Crystal	Space group	System	expt.	Theory	Remark	Result
ordered NbSe1.5S0.5	-	sheet	-	DFT-PBEsol	-	work function Φ 5.71 eV
RbCl	P63/mmc	-	RbCl (Fm-3m): highest zone-centre phonon 118 cm⁻¹ (film, far-infrared transmission)	WC	without LO-TO splitting	top zone-centre optical mode 126 cm-1
wurtzite AlN	P63mc	-	band gap 6.02 eV (wurtzite, 298 K)	DFT-PBE	-	theoretical band gap 4.19 eV
hexagonal HfSiC2	P63mc	-	-	DFT-PBE	-	E_form -0.05 eV atom⁻¹
rhombohedral PbSnTe2	R-3m	-	Pb0.5Sn0.5Te (alloy, cubic rocksalt, Fm-3m): highest zone-centre phonon 29.04 cm⁻¹ (5 K, inelastic neutron scattering)	DFT-PBE	without LO-TO splitting	top zone-centre optical mode 104 cm-1
hexagonal Pb3Al	P-6m2	lattice parameters set to In3Al values	-	DFT-PBE	-	mean nearest-neighbour distance 3.132 angstrom; avg. NN distance at the Pb site (12 neighbors) 3.307 angstrom
monoclinic ordered AlP0.5As0.5	Cm	-	-	DFT-PBEsol	-	shortest Al–neighbor distance in the first coordination shell 2.368 angstrom; d_max from Al to its first coordination shell 2.457 angstrom
1T-RhTe2	P-3m1	-	RhTe2 (Pa-3): volume 22.27 Å³/atom (diffraction)	DFT (LDA)	-	volume 23.1 A^3/atom
monoclinic ordered Ge0.5Sn2.5N4	Pm	-	-	DFT-PBE	-	a 8.701 angstrom; unit cell dimension b 3.409 angstrom; c lattice constant 8.801 angstrom; density ρ 5.686 g/cm3; mean nearest-neighbour distance 1.998 angstrom; cell angle beta (conventional cell) 119.5 deg
SrPSe3	P21/c	-1.5% biaxial strain in the (001) plane	-	HSE06@PBE	-	theoretical direct gap Eg,dir 3.092 eV
tetragonal MgFe3Se4	P-4m2	spin polarisation off	-	rev-vdW-DF2	-	theoretical band gap 0.00 eV
Mg3NAs	Pnma	-	-	DFT-PBEsol	-	E_form -0.80 eV atom⁻¹
orthorhombic BeZnSeTe	Pmm2	(100)-plane biaxial strain: +3.6%, cell clamped out of plane	-	DFT (LDA)	-	E_strained − E_unstrained 12.82 meV per atom; average in-plane stress (tensile positive) 2.391 GPa
trigonal K2PtC2	P-3m1	-	-	DFT (LDA)	-	volume 22.1 A^3/atom
orthorhombic In3P2As	Imm2	-	-	GW (G0W0 from PBE)	-	theoretical band gap 0.81 eV
inverse perovskite Ba3PbO	-	-	-	DFT (LDA)	-	polycrystalline longitudinal elastic wave velocity vl 3.414 km/s; polycrystalline shear wave velocity 2.000 km/s; Debye temperature (elastic) 210.9 K
monoclinic ordered Hf0.5Ti0.5IrSi2	Pm	-1% [010] uniaxial strain	-	rVV10	-	electronic DOS in a window of about ±0.2 eV centered on the Fermi energy 0.564 states/eV per atom; E_strained − E_unstrained 0.564 meV per atom; uniaxial stress (tension positive) -1.168 GPa
tetragonal FePt2Ni9	P4/mmm	+1% [001] uniaxial strain	-	EAM (force field)	-	E_strained − E_unstrained 0.352 meV per atom; uniaxial stress (tension positive) 0.999 GPa
trigonal ordered Cd0.5Zn0.5Te	P3m1	-0.75% [11-20] uniaxial strain	-	DFT-PBEsol	-	E_strained − E_unstrained 0.302 meV per atom; uniaxial stress (tension positive) -0.372 GPa
orthorhombic ordered GeSe0.5Te0.5	Pmn21	[001]–[010] shear strain: +3.38%	-	GW (G0W0 from PBEsol)	-	theoretical direct gap Eg,dir 0.868 eV
sarcopside-type Ni3P2O8	P21/c	pressure: 6 GPa	Ni3P2O8 (P21/c) at ambient pressure: volume 10.65 Å³/atom (diffraction)	SevenNet-l3i5 (machine-learned potential)	-	volume 10.4 A^3/atom
ordered Hf0.5Zr0.5SeTe	-	sheet, +6% uniaxial strain along the shortest lattice vector, other dimensions fixed	-	DFT-PBE	-	mean nearest-neighbour distance 2.767 angstrom; thickness d from the bottommost to the topmost atom 3.589 angstrom; shortest Se–neighbor distance in the first coordination shell 2.679 angstrom; d_max from Se to its first coordination shell 2.753 angstrom
trigonal Sn4C9Si3	P3m1	-	-	DFT-r2SCAN	-	density ρ 5.241 g/cm3; mean nearest-neighbour distance 1.904 angstrom; a 3.175 angstrom; c lattice constant 24.21 angstrom; avg. NN distance at the C site (4 neighbors) 1.954 angstrom
tetragonal HgGeSeTe	P4/mmm	-	-	DFT (LDA)	-	lowest ω_opt(Γ) (< 0 if imaginary) -126.1 cm-1